Calculated properties

Q: What does DFT-PBEsol give for ordered W0.75Mo0.25O3 in Pmm2, no. 25 (remark: doubtful)?
A: The electron effective mass m* is 0.23 m_e.

Task: estimate the PBE+D3(BJ) result for Pd3Bi2AlI2 in I-4m2 (at 4.5 GPa).
Answer: ΔV/V -7.105 %

Q: What does DFT-PBE give for wurtzite gallium(III) antimonide?
A: The Hill shear modulus is 28.16 GPa, the modulus of elasticity (Hill average) is 70.03 GPa, the elastic stiffness constant C11 is 86.44 GPa, the elastic stiffness constant C12 is 28.69 GPa, the elastic stiffness constant C13 is 19.66 GPa and the elastic stiffness constant C33 is 100.5 GPa.
As measured, GaSb (F-43m) has a shear modulus of 34.2 GPa (isotropic average of measured elastic constants). As measured, GaSb (sphalerite, F-43m) has a Young's modulus of 76 GPa.

Task: estimate the DFT-PBE result for hcp gold (+0.8% biaxial strain in the (11-20) plane).
Answer: Fermi-surface average of vF 12.67 10⁵ m/s and ⟨σ∥⟩ (tension positive) -0.400 GPa

Task: estimate the DFT-PBEsol result for Lu2Si2O7 (lutetium disilicate) in Fd-3m, no. 227 (-1% uniaxial strain along [110]).
Answer: calculated E_gap 5.08 eV
As measured, unstrained Lu2Si2O7 (C2/m) has an optical gap of 7.15 eV (10 K, exciton peak in synchrotron VUV luminescence excitation).

Task: estimate the DFT-PBE result for rhombohedral lead(II) zirconate in R3m, no. 160.
Answer: formation enthalpy -2.49 eV/atom

Task: estimate the DFT-PBE result for an ultrathin sheet of BN (boron nitride).
Answer: calculated direct band gap 4.680 eV

Q: What does DFT-PBE give for ScNi2In in Fm-3m?
A: The D(E) averaged from about 0.2 eV below to about 0.2 eV above EF is 0.639 states/eV per atom, the Fermi-surface average of vF is 4.824 10⁵ m/s, the Hill shear modulus is 52.37 GPa, the modulus of elasticity (Hill average) is 137.0 GPa, the elastic stiffness constant C11 is 163.1 GPa and the elastic stiffness constant C12 is 96.59 GPa.

Task: estimate the DFT-PBE result for an ultrathin sheet of Si (elemental silicon).
Answer: mean NN distance 2.256 angstrom, thickness between the outermost atoms 0.000 angstrom, lattice constant a 3.907 angstrom and ⟨dNN⟩ (Si site, 3-fold coordination) 2.256 angstrom

Q: What does PET-MAD-S 1.6 (machine-learned potential) give for fcc copper?
A: The Hill shear modulus is 44.25 GPa, the modulus of elasticity (Hill average) is 119.4 GPa, the elastic stiffness constant C11 is 164.2 GPa, the elastic stiffness constant C12 is 115.8 GPa, the elastic stiffness constant C44 is 66.26 GPa and the ν_VRH is 0.349.
Experiment gives it a shear modulus of 46 GPa (fcc), a Young's modulus of 125 GPa (fcc, 298 K), a C11 of 168 GPa (single crystal, 300 K), a C12 of 122.1 GPa (single crystal, 298 K), a C44 of 75.4 GPa (at room temperature, by averaging published measurements, on single crystals) and a Poisson's ratio of 0.35 (fcc, 293 K).

Q: What does DFT-PBEsol give for NiAs-type titanium monosulphide?
A: The cell volume per atom is 14.3 A^3/atom.
As measured, it has a volume of 15.18 Å³/atom (diffraction).

Q: What does DFT-r2SCAN give for MnSiN2 (manganese silicon nitride) in Pna2_1, no. 33 (spins ferromagnetic)?
A: The maximum local spin moment is 4.029 μB.

Q: What does DFT-PBEsol give for an ultrathin sheet of BiSb5Se3Te6?
A: The lattice constant a is 4.174 angstrom, the b is 21.73 angstrom, the mean NN distance is 2.970 angstrom, the thickness between the outermost atoms is 7.107 angstrom, the shortest Se nearest-neighbour distance is 2.985 angstrom and the distance from Se to its farthest first-shell neighbor is 3.042 angstrom.

Q: What does DFT (LDA) give for Ge2Si3C3Sn2 in R3m, no. 160?
A: The lattice constant a is 3.224 angstrom, the c lattice constant is 52.26 angstrom, the density ρ is 5.325 g/cm3 and the mean NN distance is 2.127 angstrom.

Q: What does DFT-PBE give for NbTiGe2Si2 in C2, no. 5 (+0.5% uniaxial strain along [100])?
A: The D(E) averaged from about 0.2 eV below to about 0.2 eV above EF is 0.275 states/eV per atom.

Task: estimate the MACE-MPA-0 (machine-learned potential) result for NiPtCoMn in Imma, no. 74 (-1% biaxial strain in the (001) plane).
Answer: cell volume per atom 12.8 A^3/atom

Task: estimate the DFT-PBE result for a sheet of PtSSe.
Answer: calculated direct band gap 1.638 eV

Task: estimate the DFT-PBE result for cubic strontium titanium trioxide in Pm-3m, no. 221.
Answer: formation enthalpy -3.16 eV/atom
As measured, it has a formation enthalpy of -1653 kJ/mol (perovskite, galvanic cell measurements).

Task: estimate the rev-vdW-DF2 result for ordered Ta0.5Nb0.5OS in Cm, no. 8 (+1.6% biaxial strain in the (100) plane).
Answer: calculated E_gap 0.00 eV

Task: estimate the DFT-r2SCAN result for ordered ZnS0.5Se0.25Te0.25 in P1, no. 1 (P1 order with 58% unlike pairs).
Answer: hole eff. mass (directional harmonic avg.) 0.313 m_e

Q: What does HSEsol give for Ga2Sc2YN5 in R3m, no. 160 (on the lattice of YSc2In2N5)?
A: The calculated E_gap is 2.09 eV.

Task: estimate the DFT-PBEsol result for Sc2YLaO6 in P-3m1, no. 164 (+3.6% shear strain between [11-20] and [0001]).
Answer: E_strain 4.656 meV atom⁻¹ and shear component of the stress tensor 2.950 GPa

Q: What does rev-vdW-DF2 give for Ga2SbI in P-6m2?
A: The cell volume per atom is 34.0 A^3/atom.

Task: estimate the revPBE result for austenite (elemental iron) (remark: not the ground state).
Answer: magnetic moment per atom 1.25 μ_B/atom
Experimentally, Fe (fcc, Fm-3m) has a saturation moment per atom of 2.5 μB (film, metastable fcc, epitaxial, high-spin, lattice constant 3.65 A).